{"formula": "cubic InNPr3", "sg": "#221", "xc": "TPSS", "net magnetic moment [μB per atom]": 1.4}
{"formula": "tetragonal CoPd3", "sg": "#123", "case": "at 4 GPa", "xc": "r2SCAN", "net magnetic moment [μB per atom]": 0.8, "experiment": "CoPd3 (alloy, Fm-3m) at ambient pressure: saturation moment per atom 0.85 μB (magnetic induction)"}
{"formula": "Sr2NiWO6", "sg": "P4/mbm", "xc": "SCAN", "net magnetic moment [μB per atom]": 0.2}
{"formula": "BaMn2F8", "sg": "I422", "xc": "r2SCAN", "net magnetic moment [μB per atom]": 0.0}
{"formula": "tetragonal CuGdSb2", "sg": "#129", "case": "ε_biax = -1.5% in the (100) plane, all other strains zero", "xc": "PBE", "net magnetic moment [μB per atom]": 1.7}
{"formula": "orthorhombic BiCd2CoO6", "sg": "#36", "xc": "r2SCAN", "net magnetic moment [μB per atom]": 0.4}
{"formula": "tetragonal Ca2FeNbO6", "sg": "#123", "xc": "PBE", "net magnetic moment [μB per atom]": 0.3}
{"formula": "L10 AuNi", "case": "ferromagnetic (001) planes stacked antiferromagnetically", "xc": "r2SCAN+rVV10", "net magnetic moment [μB per atom]": 0.0}
{"formula": "monoclinic CoFeGeSi", "sg": "#4", "xc": "PBEsol", "net magnetic moment [μB per atom]": 0.3}
{"formula": "tetragonal Co2NbPt", "sg": "#123", "case": "using the NbCo2Ni cell parameters", "xc": "r2SCAN+rVV10", "net magnetic moment [μB per atom]": 0.2}
{"formula": "1T-FeCl2", "sg": "P-3m1", "case": "-3% biaxial strain in the (0001) plane, other dimensions held", "xc": "LDA", "net magnetic moment [μB per atom]": 1.3, "experiment": "unstrained FeCl2 (R-3m): saturation moment per atom 1.467 μB (single crystal, in a saturating field, 4.2 K, saturation magnetisation above the metamagnetic transition)"}
{"formula": "trigonal Re3S5Se3V", "sg": "#156", "xc": "PBE+D3(BJ)", "net magnetic moment [μB per atom]": 0.0}
{"formula": "Hf2WVO8", "sg": "Cmmm", "case": "+2% biaxial strain in the (100) plane, other dimensions held", "xc": "r2SCAN", "net magnetic moment [μB per atom]": 0.2}
{"formula": "cubic B6Cr3Ni20", "sg": "#225", "xc": "PBE", "net magnetic moment [μB per atom]": 0.1}
{"formula": "cubic F6MnNa2", "sg": "#225", "xc": "PBE0", "net magnetic moment [μB per atom]": 0.3}
{"formula": "La2FeAlO6", "sg": "I4/m", "case": "+3% biaxial strain in the (110) plane, other dimensions held", "xc": "PBE", "remark": "doubtful: the cells may be in different spin or electronic states, so their differences needn't come from the stated change", "net magnetic moment [μB per atom]": 0.5}